{"formula": "cubic Cs₂LiAlCl₆", "sg": "Fm3̄m", "case": "gap: HSE06, wavelength: 589, thickness: 500", "xc": "an independent-particle absorption spectrum (r2SCAN+rVV10, shifted to HSE06's gap)", "calculated optical absorption edge minus bandgap [eV]": 0.34, "polarization anisotropy of the absorption onset [eV]": 0.00, "α(589 nm) [per μm]": 0.00, "photovoltaic efficiency limit for an absorber thickness of 500 nm [%]": 0.0, "real refractive index (589 nm)": 1.77, "birefringence (λ = 589 nm)": 0.000}
{"formula": "MgSiF6", "sg": "R-3", "xc": "r2SCAN+rVV10", "low-frequency dielectric constant": 4}
{"formula": "YThP2", "sg": "R-3m", "xc": "DFT-r2SCAN", "phonon-limited resistivity at 300 K along the most conductive direction (r2SCAN) [micro-ohm cm]": 13.22, "maximum-to-minimum directional resistivity ratio from the r²SCAN functional": 1.22, "ρph(77 K) from Ziman's formula with r2SCAN [micro-ohm cm]": 2.03, "temperature coefficient of resistivity (TCR) due to electron-phonon scattering at 300 K, calculated with r2SCAN [% per K]": 0.38, "Drude scattering time τ at 300 K [fs]": 15.1, "r2SCAN plasma frequency [eV]": 4.65}
{"formula": "Ag2SeO3", "sg": "P31m", "xc": "r2SCAN+rVV10", "ρ_calc [g/cm3]": 5.60, "decomposition energy (negative if stable) [meV/atom]": 160, "cohesive energy [eV atom⁻¹]": 3.35, "measured": "Ag2SeO3 (P21/c): density 5.93 g/cm³ (298 K)"}
{"formula": "KAg2PS4", "sg": "I-42m", "case": "gap: HSE06, wavelength: 589, thickness: 500", "xc": "r2SCAN with independent particles and HSE06's gap, at long wavelengths", "n(0) (IPA)": 2.30, "static birefringence Δn (IPA)": 0.135}
{"formula": "monoclinic BaPbO₂", "sg": "C2/m", "xc": "r2SCAN+rVV10", "ρ_calc [g/cm3]": 7.90, "cohesive energy [eV atom⁻¹]": 4.85}
{"formula": "hexagonal CuBe₃", "sg": "P6₃/mmc", "xc": "DFT-PBEsol", "logarithmically averaged phonon energy ħω_log [meV]": 36.8, "clean-limit London penetration depth [nm]": 30, "intrinsic coherence length ξ0 [nm]": 867, "superconducting gap variation over the Fermi surface [%]": 59, "electron–phonon coupling constant times mean square phonon energy [meV²]": 979}
{"formula": "tetragonal Cd₂SiS₄", "sg": "I4̄2m", "xc": "r2SCAN, averaged at 300 K", "average hole effective mass [mₑ]": 0.94}
{"formula": "CsMoO2(AsO4)", "sg": "Fddd", "xc": "an independent-particle absorption spectrum (r2SCAN, shifted to HSE06's gap)", "birefringence (λ = 589 nm)": 0.093, "real refractive index (589 nm)": 1.91, "calculated optical absorption edge minus bandgap [eV]": 0.27}
{"formula": "orthorhombic Cs₂PdTe₂", "sg": "Immm", "xc": "DFT-PBEsol", "ρ_calc [g/cm3]": 5.62}
{"formula": "PbSn(CN2)2", "sg": "Pmc21", "xc": "r2SCAN+rVV10", "electron effective mass m* [mₑ]": 0.68}
{"formula": "cubic ytterbium trialuminide", "sg": "Pm3̄m", "xc": "DFT-r2SCAN", "E_form [eV atom⁻¹]": -0.4, "measured": "formation enthalpy -130 kJ/mol, or -0.3368 eV/atom (powder, direct calorimetry)"}
{"formula": "orthorhombic WMoSe₄", "sg": "Pmma", "xc": "DFT-r2SCAN", "ρ_calc [g/cm3]": 7.58, "decomposition energy (negative if stable) [meV/atom]": -2, "cohesive energy [eV atom⁻¹]": 4.63}
{"formula": "Ca2ErGa3", "sg": "Cmcm", "xc": "r2SCAN, at 300 K with vibrations", "r2SCAN volume at 300 K including vibrational effects [Å³/atom]": 25.22}
{"formula": "tetragonal MoTcRh₂", "sg": "I4̄m2", "xc": "anisotropic Eliashberg theory in PBEsol", "superconducting transition temperature from anisotropic Eliashberg theory [K]": 8.5}
{"formula": "monoclinic tin tungstate", "sg": "Cc", "xc": "DFT-HSE06", "V/N [Å³/atom]": 14, "measured": "SnWO4 (Pnna): volume 13.65 Å³/atom (diffraction)"}
{"formula": "trigonal CeTh₂O₆", "sg": "P3̄m1", "xc": "r2SCAN+rVV10", "V/N [Å³/atom]": 14}
{"formula": "tetragonal BaGeP₂", "sg": "I4̄2d", "xc": "DFT-r2SCAN", "magnetization M [μ_B/atom]": 0.0}
{"formula": "tetragonal Tm₄IrHg₂Cd", "sg": "P4/mmm", "xc": "DFT-r2SCAN", "ρ_calc [g/cm3]": 12.66, "decomposition energy (negative if stable) [meV/atom]": 30, "DOS at EF [per eV per atom]": 0.50}
{"formula": "monoclinic SrCaIBr₃", "sg": "Pc", "xc": "r2SCAN+rVV10", "calculated band gap [eV]": 4.7}
{"formula": "cubic cesium aluminate", "sg": "Fd3̄m", "xc": "DFT-r2SCAN", "remark": "without LO-TO splitting", "maximum zone-center phonon frequency (no LO-TO splitting) [cm-1]": 898}
{"formula": "monoclinic NaNbO₂F₂", "sg": "P2₁/c", "xc": "r2SCAN+rVV10", "ρ_calc [g/cm3]": 3.97, "decomposition energy (negative if stable) [meV/atom]": -19, "cohesive energy [eV atom⁻¹]": 5.68}
{"formula": "orthorhombic LaMoCrB₆", "sg": "Imm2", "xc": "DFT-r2SCAN", "V/N [Å³/atom]": 10}
{"formula": "tetragonal Rb₂SeCl₄", "sg": "P4/mmm", "xc": "r2SCAN+rVV10", "electron effective mass m* [mₑ]": 0.81}